Q: What does rev-vdW-DF2 give for pyrite-type rhodium diselenide (Pa-3, no. 205) (remark: doubtful: it includes the strain energy of another functional's geometry)?
A: The E_f is -0.41 eV atom⁻¹.

Q: What does PBE give for S_Se× (next to 3 Nb) in NbS2Se2W (P3m1, no. 156) (24 atoms per supercell, pure elements as reference) (remark: doubtful: it includes the strain energy of another functional's geometry)?
A: The defect formation energy is -0.54 eV.

When ZrO2 (P21/c) is measured, the volume is 11.88 Å³/atom (diffraction).
Q: What does PET-OMat-S (machine-learned potential) give for monoclinic zirconia?
A: The cell volume per atom is 12.0 Å³/atom.

Task: estimate the PET-OMat-S (machine-learned potential) result for Cu_Zn (site 2 of 3) in ordered Cd0.25Zn0.75O (P3m1, no. 156) (substitution level 1/12).
Answer: energy of substitution 2.47 eV

Q: What does r2SCAN give for a (1 0 0)-oriented surface of Al6Co (C2/m, no. 12) (film 4.3 angstroms in thickness)?
A: The DOS within ~0.2 eV of EF is 0.597 states/eV per atom.

Q: What does PET-OMat-S (machine-learned potential) give for CdMg2S3 (Cmc21, no. 36)?
A: The cell volume per atom is 24.1 Å³/atom.

Q: What does PET-MAD-S 1.6 (machine-learned potential) give for As_Te (3-fold site) in Bi2GeTe4 (R-3m, no. 166) (substitution level 1/16) (remark: doubtful: it includes the strain energy of another functional's geometry)?
A: The energy of substitution is 0.81 eV.

Task: estimate the SevenNet-0 (machine-learned potential) result for Al2Cu3Fe3 (R-3m, no. 166).
Answer: B0 133 GPa

Task: estimate the PBE+D3(BJ) result for a (0001)-oriented surface of BaSn3 (P63/mmc, no. 194) (film 8.1 angstroms in thickness).
Answer: surface energy 0.64 J/m²

Task: estimate the vdW-DF-cx result for a neutral C vacancy (next to 4 Si) in HfSi4C5 (I-4) (40-atom cell, from the pure elements) (remark: doubtful: it includes the strain energy of another functional's geometry).
Answer: defect formation energy 3.62 eV

Q: What does EAM (force field) give for Au2Cu9Pt (P-3m1, no. 164)?
A: The C44 is 27.16 GPa.

Q: What does LDA give for v_Pt× in BaPPt (P213, no. 198) (24-atom supercell)?
A: The mean outward displacement of first-shell atoms from the defect site is 0.121 Å and the largest displacement magnitude among host-lattice atoms is 0.127 Å.